First-principles data

Task: estimate the LDA result for Mn₂GaAlPb₂ (P4mm, #99) (keeping the Mn₂GaAlSn₂ lattice) (remark: doubtful: the result may owe much to the strain of another method's geometry).
Answer: density of states within about 0.2 eV of the Fermi level 0.643 states/eV per atom, spin polarisation near the Fermi level -25.86 % and largest spin moment on one atom 3.165 μB

Q: What does PBEsol give for B1 potassium fluoride?
A: The volume is 18.7 Å³/atom.
In the lab, KF (Fm-3m) shows a volume of 19.11 Å³/atom (diffraction).